Computed values

We ran PET-OMat-S (machine-learned potential) on a sheet of CrCoSeTe and found that its formation energy is -0.20 eV per atom.
In the lab, GaP (F-43m) shows a refractive index of 3.31. In the lab, GaP (zincblende, F-43m) shows an electronic permittivity of 9.04. When wurtzite GaP (P63mc) is calculated with DFT-PBEsol (remark: doubtful), the mean electronic relative permittivity is 10.37 and the long-wavelength refractive index (mean over directions) is 3.220.
When a sheet of Pb4S3Se is calculated with r²SCAN+rVV10 (remark: doubtful), the electron affinity is 3.14 eV.
We ran DFT-r2SCAN on B3AlP2Sb2 (Amm2) and found that its density of states within about 0.2 eV of the Fermi level is 0.151 states/eV per atom.
As measured, LiGeTaO5 (C2/c) has a volume of 12.53 Å³/atom (293 K, diffraction). When LiGeTaO5 (C2/c, No. 15) is calculated with DFT-PBEsol, the volume is 12.6 Å³ per atom.
When In4N3Cl3 (Cm, No. 8) (under biaxial strain of -0.5% in the (001) plane) is calculated with PET-MAD-S 1.6+D3(BJ) (machine-learned potential), the volume is 20.3 Å³ per atom.
When an isolated sheet of HfPt3Se8 (hafnium platinum selenide) (+1.6% equibiaxial in-plane strain) is calculated with optB86b-vdW, the electron affinity is 4.81 eV.
When intermetallic In3Bi (Fm-3m, No. 225) is calculated with DFT-r2SCAN, the formation energy is 0.06 eV per atom.
When GeSiO4 (Cmmm) is calculated with DFT (LDA), the hole mass (harmonic mean over directions) is 1.245 m_e.
We ran DFT-PBE on intermetallic PdAu (R-3m, No. 166) (-1.2% axial strain in the [1-100] direction) and found that its mean transverse strain is 0.480 %.
We ran PET-OMAD-S (machine-learned potential) on MoPAs (Cmc21) and found that its lowest optical phonon at the zone centre (negative if imaginary) is 137.2 cm⁻¹.
When W2MoO9 (tungsten molybdenum oxide) (Cmmm, No. 65) (under biaxial strain of -2.25% in the (001) plane) is calculated with DFT-r2SCAN, the longest distance from O to its first shell of neighbours is 1.907 Å and the strain normal to the (001) plane is 0.283 %.
We ran DFT (LDA) on zinc-blende cadmium telluride (F-43m, No. 216) (remark: doubtful: it includes the strain energy of another functional's geometry) and found that its energy relative to the wurtzite structure is -4.32 meV/atom.
When an isolated sheet of TaSe2 (tantalum diselenide) (+1.5% uniaxial strain along the shortest lattice vector) is calculated with DFT-PBEsol, the density of states within about 0.2 eV of the Fermi level is 0.785 states/eV per atom, the energy relative to the unstrained cell is 1.981 meV/atom and the uniaxial stress, positive in tension is 1.300 N/m.
When Si3CSn2 (P3m1, No. 156) (under 8 GPa) is calculated with DFT-PBEsol, the density of states within about 0.2 eV of the Fermi level is 0.357 states/eV per atom.
When LiCaCu4 (Cmmm) (+1% biaxial strain in the (100) plane) is calculated with MACE-MPA-0 (machine-learned potential), the energy relative to the unstrained cell is 0.735 meV/atom and the mean in-plane stress, positive in tension is 0.730 GPa.
When Pd3In2Bi2 (C2/m) (on the lattice of Ni3In2Bi2) is calculated with DFT-PBEsol, the computed band gap is 0.00 eV.
We ran DFT (LDA) on ZnO (F-43m) (+3% biaxial strain in the (111) plane, other dimensions held) and found that its lowest optical phonon at the zone centre (negative if imaginary) is 352.2 cm⁻¹.
When In2AlN3 (indium aluminum nitride) (P3m1, No. 156) is calculated with HSE06@PBE, the computed band gap is 1.15 eV.
When Sr2SnO4 (strontium orthostannate) (I4/mmm, No. 139) (fixed Sr2TiO4 cell) is calculated with DFT-PBEsol, the lowest optical phonon at the zone centre (negative if imaginary) is 119.5 cm⁻¹, the mean electronic relative permittivity is 3.904, the long-wavelength refractive index (mean over directions) is 1.976 and the birefringence (extraordinary less ordinary index) is 0.040.
We ran SevenNet-l3i5+D3(BJ) (machine-learned potential) on HfSi3O8 (C2) and found that its formation energy is -2.90 eV per atom.
Measurements on Ba2CaMoO6 (I4/m) find a = 5.906, c = 8.388 Å (tetragonal tilted double perovskite (a0a0c-), 100 K, synchrotron X-ray powder diffraction). When Ba2CaMoO6 (barium calcium molybdenum oxide) (I4/m, No. 87) is calculated with DFT (LDA), the density is 5.979 g/cm³, the mean distance to the nearest neighbour is 2.106 Å, the lattice constant a is 5.811 Å, the lattice constant c is 8.335 Å and the mean distance from the Mo site to its 6 nearest neighbours is 1.911 Å.
We ran PET-MAD-S 1.6 (machine-learned potential) on Hg6ZnS7 (mercury zinc sulfide) (I-4m2, No. 119) and found that its volume is 25.1 Å³ per atom.
When MoPF (P-6m2) is calculated with MS2, the density of states within about 0.2 eV of the Fermi level is 0.645 states/eV per atom and the largest spin moment on one atom is 0.000 μB.
We ran PBE+D3(BJ) on CdZn3SeTe3 (P3m1, No. 156) and found that its electron effective mass is 0.09 electron masses.
Experimentally, ZnS (β, zincblende, F-43m) has a band gap of 3.84 eV. We ran DFT-PBE on 9R-ZnS (R3m) and found that its computed smallest direct gap is 2.253 eV.
We ran DFT-HSE06 on an isolated sheet of CrPO4 (chromium phosphate) and found that its computed band gap is 4.26 eV.
When intermetallic Ag5CdAl2 (Pmm2, No. 25) is calculated with DFT-r2SCAN, the formation energy is -0.03 eV per atom.
We ran DFT-r2SCAN on Pb5S3Te2 (I4/mmm, No. 139) and found that its volume is 29.9 Å³ per atom.
We ran TPSS on HfZrV2S8 (P2/m) (+4.5% shear strain between [010] and [100]) and found that its computed band gap is 0.00 eV.
When intermetallic RuCuAl2 (Cmme, No. 67) is calculated with DFT-PBEsol, the density of states within about 0.2 eV of the Fermi level is 0.479 states/eV per atom.
We ran PET-MAD-S 1.6 (machine-learned potential) on Hg4S3Te (I-42m, No. 121) (under biaxial strain of -1.2% in the (001) plane) and found that its energy relative to the unstrained cell is 0.922 meV/atom and its mean in-plane stress, positive in tension is -0.421 GPa.